First-principles data

HSE06 run on Nb3Ga2 (space group P4/mbm), on the lattice of Hf3Ga2 finished: calculated band gap = 0.00 eV
TM run on orthorhombic TaNbWMo (space group Imm2, No. 44) finished: calculated band gap = 0.00 eV
HSE06 run on orthorhombic Hf3TiO8 (space group Pmmm, No. 47), under 4.5 GPa finished: calculated band gap = 3.13 eV
r2SCAN run on tetragonal MnBeSe2 (space group P-4m2, No. 115), parallel spins finished: calculated band gap = 1.10 eV
rev-vdW-DF2 run on trigonal VSn3Se8 (space group P-3m1, No. 164), -2.25% equibiaxial strain in (0001) finished: calculated band gap = 0.00 eV
DD-r²SCANH run on rhombohedral PAt3 (space group R-3, No. 148) finished: calculated band gap = 1.87 eV
HSE06 run on trigonal Pd2ScTe3 (space group P-3m1, No. 164) finished: calculated band gap = 0.00 eV
HISS run on Mn2AlB2 MAB phase, under uniaxial strain of +2% in the [001] direction finished: calculated band gap = 0.00 eV [expt.: unstrained Mn2AlB2 (Cmmm): band gap 0 eV (metallic, no gap)]
PBEsol run on trigonal PbMg2Cl6 (space group P-31m, No. 162), applied [1-100]–[11-20] shear of +1.12% finished: calculated band gap = 4.07 eV
HSE06 run on trigonal Zr3Si5C8 (space group P3m1, No. 156) finished: calculated band gap = 0.76 eV
SG4 run on cubic Ag3AsO4 (space group P-43n, No. 218), under 2 GPa finished: calculated band gap = 0.00 eV [expt.: Ag3AsO4 (P-43n) at ambient pressure: band gap 1.55 eV (powder, diffuse reflectance)]
DSH run on monoclinic HAlSeO5 (space group C2/c, No. 15) finished: calculated band gap = 7.75 eV
PBEsol run on LaCo2SiN (space group Cmcm) finished: calculated band gap = 0.00 eV
HSE06 run on monoclinic MgSnZn2O4 (space group P2/m, No. 10) finished: calculated band gap = 1.04 eV
PBEsol run on orthorhombic Al3N2As (space group Cmc2_1, No. 36), +0.75% equibiaxial strain in (001) finished: calculated band gap = 1.74 eV
LDA run on KHf3O2 (space group Immm) finished: calculated band gap = 0.00 eV
BEEF-vdW run on orthorhombic TiTa2NiSi4 (space group Pmm2, No. 25), under 6 GPa finished: calculated band gap = 0.00 eV
LDA run on tetragonal Cu2CdGeTe4 (space group I-4, No. 82), at the lattice parameters of Cu2ZnGeTe4 finished: calculated band gap = 0.00 eV
HSE06 run on monoclinic PdGeS2Se (space group C2/m, No. 12), -0.75% equibiaxial strain in (010) finished: calculated band gap = 2.01 eV
MS1 run on tetragonal CuCdGe2As4 (space group I-4, No. 82), -1.2% equibiaxial strain in (001) finished: calculated band gap = 0.00 eV
WC run on tetragonal In3Lu4Ga (space group P4/mmm, No. 123) finished: calculated band gap = 0.00 eV
r²SCANh run on orthorhombic Sc4N2Te3 (space group Pnma, No. 62), under uniaxial strain of +1.5% in the [100] direction finished: calculated band gap = 1.79 eV
HSE06 run on rhombohedral SrNiCuZn (space group R3m, No. 160) finished: calculated band gap = 0.00 eV
PBEsol+DMFT run on hexagonal MoTe2 (space group P6_3mc, No. 186), at the lattice parameters of ZrTe2 finished: calculated band gap = 0.00 eV [expt.: unstrained MoTe2 (2H hexagonal, P63/mmc): band gap 0.83 eV]
HSE06 run on Pb2MgSnTe4 (space group R3m), on the lattice of Pb2CdSnTe4 finished: calculated band gap = 0.66 eV
TASK run on Cd4SSe2Te (space group P-4m2) finished: calculated band gap = 1.86 eV
vdW-DF-cx run on orthorhombic TaPtSi (space group Pnma, No. 62) finished: calculated band gap = 0.00 eV
r2SCAN run on triclinic C18H10F2N2Se4 (space group P-1, No. 2) finished: calculated band gap = 0.00 eV
PBEsol run on monoclinic Pb4SSe2Te (space group C2/m, No. 12) finished: calculated band gap = 0.31 eV
BLYP run on monoclinic Ba2SbAsO6 (space group Cm, No. 8) finished: calculated band gap = 0.75 eV
LAK run on pyrochlore Ca2Ta2O7, under uniaxial strain of +0.8% in the [111] direction finished: calculated band gap = 2.94 eV
PBEsol run on trigonal Zr3Pt2NiGe3 (space group P3m1, No. 156), (11-20) biaxial strain, ε∥ = +1%, ε⊥ = 0 finished: calculated band gap = 0.80 eV